Rb3As (trirubidium arsenide) (Fm-3m) was studied in AM05 (remark: without LO-TO splitting), where its highest zone-center phonon equals 79 cm-1.
Within MACE-MPA-0 (machine-learned potential), ordered Ir2Ge0.5Si0.5 (P4/mmm) is found to have a lowest optical phonon at the zone centre (negative if imaginary) of 94.50 cm⁻¹.
Within SevenNet-0 (machine-learned potential), Mo5RhAl2 (P-4m2) (remark: without LO-TO splitting) is found to have a highest zone-center phonon of 309 cm-1.
Within GAM, Al2NP (P3m1) (under biaxial strain of -0.8% in the (11-20) plane) (remark: doubtful: so small a gap may close between the k-points) is found to have a calculated band gap of 0.05 eV.
F6KLi5 (C2/m) was studied in DFT (LDA) (remark: doubtful), where its hole mass (harmonic mean over directions) equals 4.042 m_e.
RuPtCuAl (F-43m) was studied in DFT-PBEsol, where its volume equals 13.2 Å³/atom.
Within MACE-MPA-0 (machine-learned potential), ScPtGa (P63/mmc) (remark: without LO-TO splitting) is found to have a highest zone-center phonon of 217 cm-1.
Measurements on MgCo6P4 (P-6m2) find a volume of 11.62 Å³/atom (diffraction). MgCo6P4 (P-6m2) was studied in vdW-DF3-opt2, where its volume equals 11.2 Å³/atom.